TASK run on MgO6Sc2Si [P-6m2] finished: calculated band gap = 3.9 eV
DFT (LDA) run on Mn2NiPdSb2 [R3m] finished: density of states within about 0.2 eV of the Fermi level = 0.256 states/eV per atom, spin polarisation near the Fermi level = 89.98 %, largest spin moment on one atom = 3.604 μB
DFT-HSE06 run on germanium dioxide (GeO2) [I41/amd] finished: calculated smallest direct gap = 5.215 eV [observed: GeO2 (rutile, P42/mnm): band gap = 4.68 eV (10 K, optical absorption)]
PBEsol+SOC run on SmO2 [C2/m] finished: density of states within about 0.4 eV of the Fermi level = 1.915 states/eV per atom, largest spin moment on one atom = 4.957 μB, largest orbital moment on one atom, in size = 2.021 μB
RPA@r²SCAN run on Li2O3Ta [C2/m], Immm site ordering finished: energy relative to the C2/m order = 15.71 meV/atom
HSE06+D3 run on CdI2-type nickel dioxide, +3% [0001] uniaxial strain, lateral dimensions fixed finished: calculated band gap = 2.8 eV
SevenNet-0 (machine-learned potential) run on GaLuO3 [Cmcm] finished: volume = 11 Å³ per atom
SevenNet-0 (machine-learned potential) run on O2Se2Sr2Zr [I4/mmm] finished: volume = 21 Å³ per atom
rVV10 run on Sb4Se7Si [P-3m1] finished: elastic constant C44 = 27.25 GPa, Poisson's ratio (Hill average) = 0.244
AM05 run on Cu4MgZr [F-43m] finished: density of states within about 0.2 eV of the Fermi level = 0.440 states/eV per atom
DFT-r2SCAN run on AgCuIn2S4 [I-42m] finished: calculated smallest direct gap = 0.330 eV
DFT-r2SCAN run on CuFe2Se4 [C2/m] finished: density of states within about 0.2 eV of the Fermi level = 0.605 states/eV per atom, spin polarisation near the Fermi level = 23.16 %, largest spin moment on one atom = 2.942 μB